First-principles data

| Formula | Space group | System | experimental value | Theory | Remark | Result |
|---|---|---|---|---|---|---|
| InSbSe2 | No. 12 | - | - | HSE | - | lattice parameter along the a axis 17.40 Å; lattice parameter b 4.062 Å; c 6.899 Å; volumetric mass density 5.380 g/cm3; average distance from each atom to its closest neighbor 2.658 Å; conventional-cell β 92.78 ° |
| Mn-Fe-Co compound Mn2Fe3Co2 | No. 8 | - | - | MEAM (force field) | doubtful: this method may have relaxed the cell to another structure than the given one | shear modulus (VRH average) 41.75 GPa; Hill-averaged Young's modulus 115.1 GPa |
| Sr2AuAsO6 | No. 12 | +1.5% biaxial strain in (010), no Poisson relaxation | - | LMBJ | - | calculated smallest direct gap 2.556 eV |
| Co-Li-Zn-Ga compound Co6LiZnGa4 | No. 139 | (100) in-plane biaxial strain of +0.5% | - | GGA-PBEsol | - | average volume per atom 11 Å3/atom |
| Cr-Co-Al compound Cr3CoAl4 | No. 123 | - | - | r²SCAN | - | volumetric mass density 5.041 g/cm3; average distance from each atom to its closest neighbor 2.566 Å; lattice parameter along the a axis 2.986 Å; c 11.93 Å; ⟨d_NN⟩ (Co site, 8-fold coordination) 2.502 Å |
| LiNbO3-type ZnSnO3 | No. 161 | +1.5% biaxial strain in (11-20), no Poisson relaxation | - | HSE | doubtful | harmonic mean of the directional hole effective masses 2.440 m₀ |
| magnesium manganese oxide (MgMnO3) | No. 63 | - | - | MACE-MPA-0 (machine-learned potential) | not the ground state | average volume per atom 14 Å3/atom |
| SrCu2S2 | I4/mmm | - | - | rMGGAC | - | harmonic mean of the directional hole effective masses 1.445 m₀ |
| HfZr2Pt4Ge4 | Immm | - | - | r²SCAN+rVV10 | - | density of states N(E) averaged over approximately E_F ± 0.4 eV 0.304 states/eV per atom |
| Ru-Ir-Co compound Ru4IrCo | No. 156 | -2.4% [11-20] uniaxial strain | - | GGA-PBEsol | - | density of states N(E) averaged over approximately E_F ± 0.2 eV 0.886 states/eV per atom; spin polarisation in the vicinity of the Fermi level -3.33 %; max. atomic spin moment m_s 1.233 μ_B; total energy per atom referenced to zero strain 13.32 meV per atom; uniaxial stress (tension positive) -13.90 GPa |
| europium cobalt phosphide (EuCo4P3) | No. 123 | - | - | MS-PBEl | - | total magnetic moment per atom 0.9 Bohr magnetons per atom |
| LiBaYICl5 | P1 | - | - | PET-OMat-S (machine-learned potential) | - | average volume per atom 32 Å3/atom |
| Na3VSSe3 | R3m | - | - | GGA-PBEsol | - | frequency of the lowest Γ-point optical mode (negative values denote imaginary frequencies) 26.40 1/cm; average high-frequency dielectric constant 2.585; long-wavelength index of refraction (isotropic average) 1.608 |
| ordered In0.6Sc0.4N | No. 12 | +2% [001] uniaxial strain | - | r²SCAN | - | average volume per atom 12 Å3/atom |
| Ti2Ge | I4/mcm | - | - | HSE | - | density of states N(E) averaged over approximately E_F ± 0.2 eV 0.373 states/eV per atom |
| barium zinc selenide (Ba3ZnSe4) | No. 167 | [0001] axis strained by +1.6%, remaining dimensions unchanged | - | r²SCAN | - | calculated band gap E_g 2.2 eV |
| chromium phosphide (CrP2) | No. 187 | - | - | GGA-PBEsol | - | formation energy from the elements -0.4 eV per atom |
| lanthanum copper oxide (LaCu2O4) | No. 88 | - | - | GGA-PBEsol | without LO-TO splitting | highest Γ-point phonon frequency 604 1/cm |
| Nb-Ta-Au compound Nb2TaAu2 | No. 139 | - | - | r²SCAN | - | volumetric mass density 14.31 g/cm3; average distance from each atom to its closest neighbor 2.840 Å; lattice parameter along the a axis 3.396 Å; c 15.31 Å; ⟨d_NN⟩ (Ta site, 14-fold coordination) 3.038 Å |
| Li-Pt-Pd compound LiPtPd2 | No. 123 | - | - | r²SCAN | - | formation energy from the elements -0.3 eV per atom |
| shandite-type Ni3In2Se2 | - | (0001) in-plane biaxial strain of +1% | - | MACE-MPA-0 (machine-learned potential) | - | average volume per atom 18 Å3/atom |
| Zn-Fe-Ir compound ZnFeIr2 | No. 225 | - | - | SOGGA | - | average volume per atom 13 Å3/atom |
| scandium iron zinc germanide (Sc2FeZn4Ge2) | No. 139 | ↑↓↑↓ spin stacking of (110) planes | - | r²SCAN | - | total magnetic moment per atom 0.0 Bohr magnetons per atom |
| tantalum niobium molybdenum carbide (TaNb6MoC4) | No. 156 | - | - | r²SCAN | - | formation energy from the elements -0.6 eV per atom |
| barium osmium platinum oxide (BaOsPtO6) | No. 163 | - | - | r²SCAN | - | spin polarisation in the vicinity of the Fermi level 97.51 %; max. atomic spin moment m_s 1.463 μ_B |
| Co-Pd-Mn compound Co2Pd2Mn | No. 107 | - | - | PET-OMat-S (machine-learned potential) | - | shear modulus (VRH average) 60.21 GPa; Hill-averaged Young's modulus 160.2 GPa; second-order elastic constant C11 242.8 GPa; second-order elastic constant C12 73.31 GPa; second-order elastic constant C13 147.2 GPa; second-order elastic constant C33 207.1 GPa |
| barium lanthanum tantalum oxide (Ba2LaTaO6) | No. 12 | - | - | HSE06+BSE | doubtful | electron–hole binding energy of the lowest direct excitonic state 0.605 eV; 589 nm refractive index with excitonic contributions included 2.187 |
| magnesium chromium tantalum nitride (Mg2CrTaN4) | No. 10 | +1.5% [100] uniaxial strain | - | HSE | - | first-shell Mg bond distance (max.) 2.229 Å; avg. transverse strain ε_T -0.249 % |
| Mg3SSe2 | No. 156 | - | - | GGA-PBEsol | - | formation energy from the elements -1.3 eV per atom |
| alpha-MnMoO4-type CrVO4 | C2/m | - | volume 11.66 Å³/atom (293 K, diffraction) | PET-OMat-S+D3(BJ) (machine-learned potential) | - | average volume per atom 12 Å3/atom |
| PdCuSn6 | P-1 | - | - | PET-OMat-S (machine-learned potential) | - | bulk modulus K 55 GPa |
| indium gallium nitride (In2GaN3) | No. 115 | - | - | GGA-PBEsol | without LO-TO splitting | highest Γ-point phonon frequency 611 1/cm |